DFT results

PET-OMat-S (machine-learned potential) predicts that CoNiSi4 (P4/mmm) (-2% uniaxial strain along [001]) (remark: without LO-TO splitting) has a highest optical phonon frequency at Γ of 404 cm^-1.
In the lab, unstrained Si3N4 (beta, P63/m) shows a highest zone-centre phonon of 1045 cm⁻¹ (ceramic, 300 K, micro-Raman). DFT-PBE gives willemite-II Si3N4 (under uniaxial strain of +2% in the [001] direction, other dimensions fixed) (remark: without LO-TO splitting) a highest optical phonon frequency at Γ of 885 cm^-1.
DFT-PBE gives GeHf2O6 (C2, no. 5) (remark: without LO-TO splitting) a highest optical phonon frequency at Γ of 930 cm^-1.
DFT-PBE predicts that L10 TiGa (remark: without LO-TO splitting) has a highest optical phonon frequency at Γ of 258 cm^-1.